Simulation summary

| compound | symmetry | case | theory | remark | calculated Eg^dir [eV] | observed |
|---|---|---|---|---|---|---|
| tetragonal Na3MoO4Cl | P4/nmm, No. 129 | - | B3LYP | - | 6.24 | - |
| monoclinic KSb (potassium antimonide) | P21/c, No. 14 | lattice parameters and atomic positions from r2SCAN+rVV10 | evGW0 | - | 1.72 | band gap = 0.9 eV |
| monoclinic H3PO4 | P21/c, No. 14 | - | B3LYP | - | 7.96 | - |
| Ba3P3O10Cl | Pca21 | on the r2SCAN structure | G₀W₀@r²SCAN | - | 8.42 | - |
| triclinic AgBiP2S6 | P-1, No. 2 | - | HSE06, corrected for spin-orbit coupling | it relaxed far from the starting structure | 1.94 | band gap = 1.7 eV (powder, 295 K, diffuse reflectance) |
| triclinic Rb2In2(Te4O10)(TeO3)2 | P-1, No. 2 | using the r²SCAN-relaxed structure | G₀W₀@r²SCAN | - | 5.22 | - |
| cubic AlSb | - | lattice parameters and atomic positions from r2SCAN+rVV10 | PBE0 | - | 2.93 | smallest direct gap = 2.3 eV (zincblende, 295 K, critical point E0, electroreflectance) |
| α-CuInSe2 | - | - | r²SCANh | - | 0.70 | band gap = 1.05 eV (optical absorption) |